DFT results

Compound & Symmetry & Case & Method & Result & expt. \\
\hline
ScAg3Hg2 & P21/m & (301) surface & r2SCAN meta-GGA & H adsorption energy (r2SCAN) -0.12 eV; energy of adsorption of CO (r²SCAN meta-GGA) -1.07 eV; r²SCAN adsorption energy difference ΔE_H − ΔE_CO 0.95 eV & - \\
MgAl$_{2}$Te$_{4}$ & R-3m & - & r²SCAN+rVV10 & density 4.53 g/cm³; energy relative to competing phases 31 meV per atom; E$_{coh}$ 3.42 eV/atom & - \\
Hf$_{8}$C$_{2}$O & C2/m & - & r2SCAN meta-GGA & net spin moment 0.0 Bohr magnetons per atom & - \\
Rb$_{2}$GeS$_{3}$ & C2/m & - & r²SCAN+rVV10 & self-trapping energy for holes 0.32 eV; STH level depth 1.09 eV & - \\
BaHf12C3N12 & C2/m & - & r2SCAN meta-GGA & formation enthalpy -1.7 eV/atom & - \\
BaPt$_{2}$Au$_{3}$ & P6/mmm & neutral Pt vacancy & r²SCAN with the RPA's correction & RPA-corrected E$_{f}$(V_Pt) 0.44 eV & - \\
yellow InCl & - & (311)-oriented surface & r²SCAN+rVV10 & surface energy σ 0.3 J/m² & - \\
Cs$_{6}$GaSb$_{3}$ & P2$_{1}$/m & - & r²SCAN+rVV10 & V/N 43 Å^3/atom & volume = 44.01 Å³/atom (diffraction) \\
NiPt$_{3}$Sn$_{4}$ & P-3m1 & - & GGA-PBEsol & net spin moment 0.0 Bohr magnetons per atom & - \\
BaC$_{2}$ & P3$_{1}$21 & - & HSE06 hybrid DFT & electron Fermi-surface complexity factor calculated with the HSE06 hybrid functional 3.6; m$_{e}$* (HSE06, lightest direction) 0.56 mₑ; HSE06 conduction-band effective mass in the heavy-mass direction 0.72 mₑ; minimum vertical separation between the two lowest conduction bands near the CBM (HSE06) 0.80 eV; assured electron complexity factor (HSE06) 3.6; assured HSE06 electron DOS effective mass 1.41 mₑ & - \\
Pb$_{2}$Sb$_{3}$O$_{9}$Cl & R-3 & - & HSE06+D3 & V/N 16 Å^3/atom & - \\
Hf$_{5}$W$_{3}$O$_{19}$ & C2 & - & r2SCAN meta-GGA & formation enthalpy -3.1 eV/atom & - \\
ZnAl$_{3}$GeN$_{5}$ & C222$_{1}$ & - & r2SCAN meta-GGA & V/N 11 Å^3/atom & - \\
Sc2ZrGa & P4/mmm & interstitial N & r2SCAN meta-GGA & binding energy E$_{b}$ of one inserted N atom 4.26 eV; ΔV$_{rel}$(N_i) 1.4 Å³; change in total magnetic moment of the cell on adding one N atom -3.65 μB & - \\
BiSn$_{5}$Se$_{6}$ & P-1 & - & rev-vdW-DF2 & V/N 27 Å^3/atom & - \\
ZrGa2 & Imma & - & r2SCAN meta-GGA & K$_{0}$ 119 GPa & - \\
NiCuBi2 & P-3m1 & - & r2SCAN meta-GGA & density 11.05 g/cm³; energy relative to competing phases 59 meV per atom; E$_{coh}$ 3.22 eV/atom; density of states at the Fermi level 0.39 per eV per atom & - \\
NaCdZn2GaSe4S & P212121 & - & r2SCAN meta-GGA & net spin moment 0.0 Bohr magnetons per atom & - \\
LiZnFeMo3O8 & R3m & - & r2SCAN meta-GGA & formation enthalpy -1.9 eV/atom & - \\
Mg$_{7}$Ge$_{9}$O$_{24}$ & P1 & - & HSE06 hybrid DFT & calculated electronic band gap 3.5 eV & - \\
Be2GaGeSiN5 & P21 & - & r2SCAN meta-GGA & density 4.63 g/cm³; energy relative to competing phases 23 meV per atom; E$_{coh}$ 5.27 eV/atom & - \\
CuI & P-3m1 & (10-11)-oriented surface & r²SCAN+D4 & surface energy σ 0.2 J/m² & - \\
CaFe3B2 & P6/mmm & - & r2SCAN meta-GGA & density 5.37 g/cm³; energy relative to competing phases 99 meV per atom; E$_{coh}$ 4.88 eV/atom; density of states at the Fermi level 0.02 per eV per atom & - \\
Cs$_{2}$TiS$_{3}$ & Cmcm & - & derived from HSE06, and from the study of self-trapping (r²SCAN+rVV10, with the carrier's self-interaction removed) & calculated energy gap minus the level depth of the self-trapped hole polaron 1.46 eV & - \\
Ca2GaSbO6 & P21/c & - & r²SCAN+rVV10 & density 5.38 g/cm³; energy relative to competing phases -16 meV per atom; E$_{coh}$ 5.30 eV/atom & - \\
Ta$_{2}$NiRh$_{2}$Ir$_{3}$ & P-4m2 & (110)-oriented surface, no spin & r2SCAN meta-GGA & WF 4.3 eV & - \\
NaLaHf$_{2}$S$_{6}$ & C2/m & - & r2SCAN meta-GGA & net spin moment 0.0 Bohr magnetons per atom & - \\
Y$_{3}$AsSe$_{3}$ & Immm & - & r²SCAN+rVV10 & formation enthalpy -2.0 eV/atom & - \\
Pd3B2 & Pbcn & (100) surface & r2SCAN meta-GGA & WF 4.9 eV & - \\
K$_{2}$YBiTe$_{4}$ & P2/m & - & r²SCAN+rVV10 & rigidity modulus 19 GPa; tensile modulus 47 GPa & - \\
Co2Ga2GeSb & R3m & - & r2SCAN meta-GGA & V/N 16 Å^3/atom & - \\
Sn$_{2}$SeS & R3m & - & r²SCAN+rVV10 & density 5.28 g/cm³; energy relative to competing phases 82 meV per atom; E$_{coh}$ 3.60 eV/atom & - \\